Computed values

Formula, Symmetry, System, Theory, Remark, Result, measured
zinc telluride ZnTe, -, +2.4% uniaxial strain along [001], DFT (PBEsol), -, calculated minimum direct energy gap 1.178 eV, unstrained ZnTe (F-43m): band gap 2.26 eV
LiInGe2O6, R3, -, DFT (PBEsol), -, hole effective mass m_h* harmonically averaged over directions 2.024 m₀; Hill-averaged shear modulus G_H 95.31 GPa; aggregate Young's modulus Y (VRH) 241.2 GPa; single-crystal elastic constant C11 325.8 GPa; single-crystal elastic constant C12 128.6 GPa, -
trigonal vanadium tantalum niobium carbide VTa3Nb2C3, P3m1, -, DFT (PBEsol), -, single-crystal elastic constant C44 86.36 GPa; Poisson's ratio (Hill) 0.300; longitudinal wave speed c_L in a polycrystal 5.950 km/s; S-wave velocity of the polycrystalline material 3.183 km/s; Debye temperature Θ_D from the average sound velocity 447.7 K, -
HfZrZn, P63/mmc, -, HSE06 hybrid DFT, -, cell volume per atom 20 Å³ per atom, -
tetragonal cesium sodium cadmium telluride CsNaCdTe2, I-4m2, -, DFT (PBEsol), doubtful, ε_s 12, -
rhombohedral intermetallic Ta4Mo, R-3m, -, HSE06 hybrid DFT, doubtful: it includes the strain energy of another functional's geometry, heat of formation -0.1 eV per atom, -
SnSi3, Cm, +1.5% biaxial strain in the (001) plane, r2SCAN-L, -, strain-induced change in total energy 4.379 meV/atom; average in-plane stress (tensile positive) 2.200 GPa, -
rhombohedral gadolinium silver oxide GdAgO2, R-3m, -, DD-RSH-CAM, -, magnetic moment 1.8 μ_B/atom, -
rhombohedral RbSrCaO6I, R3, at 10 GPa, r2SCAN+D4, without LO-TO splitting, maximum zone-center phonon frequency (no LO-TO splitting) 784 cm^-1, -
LaInSe2, Pmn21, -, HISS, without LO-TO splitting, maximum zone-center phonon frequency (no LO-TO splitting) 211 cm^-1, -
monoclinic tantalum carbide Ta6C5, C2/m, -2% biaxial strain in the (001) plane, BEEF-vdW, -, calculated band gap E_g 0.0 eV, -
NbPd, P4/mmm, -, HSE06 hybrid DFT, -, electronic density of states near the Fermi level (within about 0.4 eV) 0.579 states/eV per atom, -